Simulation summary

According to MACE-MPA-0 (machine-learned potential), CoNi3Si4 (No. 146) (biaxially strained by +2% in the (0001) plane) has an energy relative to the unstrained cell of 7.974 meV/atom and a mean in-plane stress, positive in tension of 5.559 GPa. At the PBEsol level, CsRbFe4As4 (No. 65) (biaxially strained by -3.6% in the (100) plane) shows a net magnetic moment of 0.3 μB/atom. According to PBE, Pr2Mn17C2 (C2/m) has a volume of 13 Å³/atom. According to PBEsol, RbKAs2F12 (No. 2) (biaxially strained by +0.8% in the (001) plane) has a volume of 15 Å³/atom. At the HSE06@PBE level, ZrSi7C8 (No. 6) shows a calculated smallest direct gap of 2.783 eV. According to LDA, Fe3Co2Pd2 (No. 160) has a volume of 12 Å³/atom. At the PBEsol level, Sn2CGe (No. 115) shows a volume of 22 Å³/atom. At the PBE level, InScAl2N4 (No. 6) shows a volume of 13 Å³/atom. In experiments on ZrO2 (phase not stated), the formation enthalpy is -3.78 eV/atom (298 K). According to MACE-MPA-0 (machine-learned potential), cotunnite-type ZrO2 (Pnma) has a formation energy of -3.4 eV/atom. At the GFN1-xTB (tight binding) level, Pb3SnSeTe3 (No. 123) shows a bulk modulus of 98 GPa. At the PBEsol level, Cs2CuAlI6 (No. 123) shows a density of states within about 0.2 eV of the Fermi level of 0.139 states/eV per atom. At the MACE-MPA-0 (machine-learned potential) level, Cu3Sn (No. 59) (biaxially strained by -1.6% in the (001) plane) shows an energy relative to the unstrained cell of 3.193 meV/atom and a mean in-plane stress, positive in tension of -2.230 GPa. According to LDA, Ga3NP2 (No. 156) has a formation energy of -0.3 eV/atom. Experimentally, MoSe2 (1H monolayer, P63/mmc) has an electron mass of 0.8 m_e (monolayer, temperature dependence of Shubnikov-de Haas oscillation amplitude). At the PBE+D3(BJ) level, 3R-MoSe2 (under biaxial strain of +1.5% in the (0001) plane, other dimensions fixed) shows a mean electron effective mass of 0.63 m_e. According to PBE, Hf2GeSiO8 (No. 5) has a calculated band gap of 4.6 eV. According to PBE+U, Li3RuCo2O6 (No. 12) has a net magnetic moment of 0.0 μB/atom. At the PET-OMat-S+D3(BJ) (machine-learned potential) level, beta-InSe shows an elastic constant C44 of 9.31 GPa and a Poisson's ratio (Hill average) of 0.281. At the vdW-DF-cx level, PdSnSe (No. 198) shows a calculated band gap of 0.0 eV. In the lab, RuSi (P213) shows a band gap of 0.31 eV (activated resistivity). According to HSE06, FeSi-type RuSi (P213) (remark: doubtful: the step to a band edge, which was taken from another method's bands, may not hold here) has a calculated smallest direct gap of 0.705 eV. According to r²SCAN, Nb3W3C5 (No. 8) (biaxially strained by +0.8% in the (001) plane) has a calculated band gap of 0.0 eV. According to PBE, a 2D sheet of YI3 has a mean in-plane Young's modulus of the sheet of 11.42 N/m. According to PBE, rhombohedral BaTiO3 (No. 160) (biaxially strained by +2% in the (0001) plane) has a hole mass (harmonic mean over directions) of 1.398 m_e. According to HSE06, a 2D sheet of Hf3S5Se has an electron affinity of 4.9 eV. According to PBEsol, Y6NiI10 (No. 2) (under uniaxial strain of -0.75% in the [001] direction) has a calculated band gap of 0.3 eV.